First-principles data

Q: What does r2SCAN give for Co3Ni (Fm-3m)?
A: The volume is 10.9 Å³ per atom.

Q: What does HSE06 give for BaCa2MgSi2O8 (P-3, #147)?
A: The volume is 12.4 Å³ per atom.
Experimentally, it has a volume of 12.38 Å³/atom (diffraction).

Q: What does r2SCANh give for LaMgBeH7 (P1)?
A: The volume is 10.2 Å³ per atom.

Q: What does r2SCAN give for CaRh3B2 (P6/mmm, #191)?
A: The volume is 13.0 Å³ per atom.
Measurements on it find a volume of 12.98 Å³/atom (diffraction).

Q: What does r2SCAN give for ReZn (R-3m)?
A: The volume is 14.3 Å³ per atom.

Task: estimate the r2SCAN result for TiBeC (P4/nmm, #129).
Answer: volume 8.6 Å³ per atom

Task: estimate the r2SCAN+rVV10 result for Ca2Mg2As2O (I4/mmm, #139).
Answer: volume 18.8 Å³ per atom

Task: estimate the r2SCAN result for Ba3Ir7Zn4In4 (Cmmm, #65).
Answer: volume 20.4 Å³ per atom

Q: What does r2SCAN give for Zr2Ti4Ag3 (I4/mmm, #139)?
A: The volume is 18.4 Å³ per atom.

Task: estimate the r2SCAN result for La2AgIn3 (P3m1).
Answer: volume 27.9 Å³ per atom

Task: estimate the r2SCAN result for SrB3C3 clathrate.
Answer: volume 8.3 Å³ per atom

Q: What does r2SCAN give for LaCoGe (P4/nmm)?
A: The volume is 20.9 Å³ per atom.
When it is measured, the volume is 20.60 Å³/atom (diffraction).

Task: estimate the r2SCAN+rVV10 result for BaCdI4 (I41/a).
Answer: volume 42.5 Å³ per atom

Task: estimate the PBE result for ThIrAs (I4_1md, #109).
Answer: volume 21.6 Å³ per atom

Q: What does r2SCAN give for CuRhSe4 (P21/c)?
A: The volume is 18.8 Å³ per atom.

Q: What does r2SCAN+rVV10 give for Tl2Bi2CuO5 (P4, #75)?
A: The volume is 21.3 Å³ per atom.

Task: estimate the HSE06 result for CaSn(BO3)2 (R-3, #148).
Answer: volume 11.1 Å³ per atom
Experiment gives it a volume of 10.96 Å³/atom (diffraction).

Q: What does r2SCAN+U+rVV10 give for K4Fe3Cl12 (I4/m)?
A: The volume is 24.7 Å³ per atom.

Q: What does r2SCAN give for ScBe2Ge2 (P-3m1, #164)?
A: The volume is 15.8 Å³ per atom.

Task: estimate the HSE06 result for Ba2LaTaO6 (P2_1/c, #14).
Answer: volume 16.1 Å³ per atom

Task: estimate the r2SCAN result for Ti3InN (Pm-3m).
Answer: volume 14.8 Å³ per atom

Q: What does r2SCAN give for HfRe2B2C (P4/mmm, #123)?
A: The volume is 11.9 Å³ per atom.

Task: estimate the r2SCAN result for MgAuF5 (P-1, #2).
Answer: volume 13.6 Å³ per atom

Task: estimate the PBE result for AgZnPS4 (I-4).
Answer: volume 21.3 Å³ per atom
Experiment gives AgZnPS4 (Pna21) a volume of 20.59 Å³/atom (diffraction).